First-principles data

## RhLu<sub>2</sub>MgO<sub>6</sub> [No. 148]
PBEsol results
remark: without LO-TO splitting
highest zone-center phonon frequency: 668 cm⁻¹

## Zn<sub>3</sub>Hg<sub>2</sub>Cd<sub>3</sub>S<sub>8</sub> [No. 156]
PBEsol results
bulk modulus: 65 GPa

## Mg<sub>5</sub>S<sub>2</sub>Te<sub>3</sub> [No. 119]
r2SCAN results
static dielectric constant: 7.3

## GaCuNi<sub>2</sub> [No. 123]
LDA (VWN) results
density of states within about 0.2 eV of the Fermi level: 0.291 states/eV per atom

## β-NbNO, +0.5% biaxial strain in the (010) plane
AM05 results
volume: 10.6 Å³ per atom
expt.: unstrained NbNO (P21/c): volume 10.65 Å³/atom (diffraction)

## Ba<sub>4</sub>H<sub>4</sub>At<sub>3</sub>I [No. 107]
PET-MAD-S 1.6 (machine-learned potential) results
bulk modulus: 19 GPa

## PbGe<sub>3</sub> [No. 12]
PET-OMAD-S (machine-learned potential) results
bulk modulus: 49 GPa

## MoZnS<sub>4</sub> [No. 13]
r2SCAN+rVV10 results
mean distance from Mo to its 6 nearest neighbours: 2.391 Å

## YCu2Ga3 [P6/mmm]
HSE06 results
density of states within about 0.2 eV of the Fermi level: 0.224 states/eV per atom

## F [No. 166]
PBEsol+D3 results
lowest optical phonon at the zone centre (negative if imaginary): 60.07 cm⁻¹

## Li<sub>2</sub>ThSr<sub>2</sub>Te<sub>5</sub> [No. 12]
r2SCAN results
lowest optical phonon at the zone centre (negative if imaginary): 44.18 cm⁻¹
mean electronic relative permittivity: 6.485
long-wavelength refractive index (mean over directions): 2.547

## PdV<sub>8</sub> [No. 139]
MACE-MPA-0 (machine-learned potential) results
elastic constant C44: 44.78 GPa
Poisson's ratio (Hill average): 0.376
longitudinal speed of sound in a polycrystal: 6.020 km/s
transverse speed of sound in a polycrystal: 2.682 km/s
elastic Debye temperature: 378.4 K